First-principles data

GGA-PBEsol predicts that V4Ru4Ir5 (I4/m) has a mean atomic volume of 13.5 Å³ per atom.

HSE predicts that Mn4 Ni5 Pd1 (Pmmm) (remark: doubtful: it relaxed to a cell whose proportions differ from the given one's by over 8%) has a mean atomic volume of 13.1 Å³ per atom.

PET-OMAD-S (machine-learned potential) predicts that Cs2 S4 Sn2 Sr1 (C2/m) has a mean atomic volume of 31.0 Å³ per atom.

r²SCAN predicts that Cd1 Na1 P1 (F-43m) has a mean atomic volume of 21.6 Å³ per atom.

As measured, CdSe (P63mc) has a volume of 28.05 Å³/atom (diffraction). GGA-PBEsol predicts that zinc blende cadmium selenide (F-43m) has a mean atomic volume of 28.1 Å³ per atom.

rev-vdW-DF2 gives Br12 Ge1 Hf2 Sn1 (C2/m) a mean atomic volume of 32.0 Å³ per atom.

GGA-PBEsol gives Ag1 Cd2 Cu3 Ge2 Te8 (C2) a mean atomic volume of 28.8 Å³ per atom.

BEEF-vdW gives Cd4 O1 S3 (Pmn21) a mean atomic volume of 24.0 Å³ per atom.

rSCAN gives Ba1 Bi1 Ca2 Pb1 S1 Sb1 (I4mm) a mean atomic volume of 34.4 Å³ per atom.

MS1 predicts that Al2 Co1 Pt1 (P4/mmm) has a mean atomic volume of 12.9 Å³ per atom.

EAM (force field) predicts that Cu2 Fe4 Pt3 (C2/m) has a mean atomic volume of 12.2 Å³ per atom.

GGA-PBEsol gives Cu1 Ni1 Sn2 (P-3m1) a mean atomic volume of 17.4 Å³ per atom.

HSE predicts that YPtAg (P21/m) has a mean atomic volume of 20.5 Å³ per atom.

PET-OMAD-S (machine-learned potential) predicts that Hg2Zn3Te5 (R3m) has a mean atomic volume of 30.6 Å³ per atom.

MACE-MPA-0 (machine-learned potential) predicts that Sc1 Se2 Tl1 (R-3m) has a mean atomic volume of 26.6 Å³ per atom.

GGA-PBEsol predicts that Ge3 Ta3 Ti2 V1 (Amm2) has a mean atomic volume of 15.7 Å³ per atom.

optPBE-vdW predicts that Ge1 Se4 Sn2 (C2/m) has a mean atomic volume of 27.2 Å³ per atom.

SCAN+rVV10 predicts that W2O3I4 (C2/m) has a mean atomic volume of 25.7 Å³ per atom.

GGA-PBEsol predicts that Al1 Ga2 P3 (Cc) has a mean atomic volume of 20.2 Å³ per atom.

r²SCAN gives Ir1 Ta1 Ti2 (P4/mmm) a mean atomic volume of 16.1 Å³ per atom.

EAM (force field) gives Ag4Cu (Cmcm) a mean atomic volume of 16.1 Å³ per atom.

PET-OMAD-S (machine-learned potential) predicts that Ag7Zn2Ga2 (Imm2) (remark: doubtful: it relaxed to a cell whose proportions differ from the given one's by over 8%) has a mean atomic volume of 16.3 Å³ per atom.

r2SCAN+rVV10 gives Nb1 Pt2 S1 Se2 Te3 (Cm) a mean atomic volume of 24.7 Å³ per atom.

SOGGA gives La2Lu2Te2SeS (P2/m) a mean atomic volume of 26.1 Å³ per atom.

In experiments on Ir3 Mo1 (P63/mmc), the volume is 14.29 Å³/atom (diffraction). DFT-LDA gives Ir3 Mo1 (P63/mmc) a mean atomic volume of 14.0 Å³ per atom.

PET-OMat-S (machine-learned potential) predicts that Au4 Ca5 Ge1 (P4/mmm) has a mean atomic volume of 24.1 Å³ per atom.

r2SCAN+SOC predicts that Ga2 Ir1 Sc1 (P21/m) has a mean atomic volume of 16.7 Å³ per atom.

r2SCAN+D3(BJ)-ATM gives Sr3SSe2 (P-3m1) a mean atomic volume of 29.3 Å³ per atom.

HSE predicts that Cd4 S3 Se2 Zn1 (P1) has a mean atomic volume of 25.6 Å³ per atom.

HSE predicts that Ba2Zn3TlSn4 (P-4m2) has a mean atomic volume of 27.5 Å³ per atom.

CHGNet 0.3.0 (machine-learned potential) gives Mn4 Ti1 Zr1 (P-3m1) a mean atomic volume of 13.5 Å³ per atom.

r²SCAN predicts that Hf1 Pd4 Ti1 (Cmmm) has a mean atomic volume of 16.1 Å³ per atom.